DFT results

HSE06@PBE run on monoclinic HfO₂ [P2₁/c, No. 14], -2% biaxial strain in the (001) plane finished: theoretical minimum direct band gap = 6.048 eV; vs experimental value: unstrained HfO2 (monoclinic, P21/c): smallest direct gap = 5.61 eV (powder, 300 K, diffuse reflectance)
HSE06@PBE run on rock-salt CsCl finished: theoretical minimum direct band gap = 6.351 eV; vs experimental value: CsCl (Pm-3m): band gap = 8.3 eV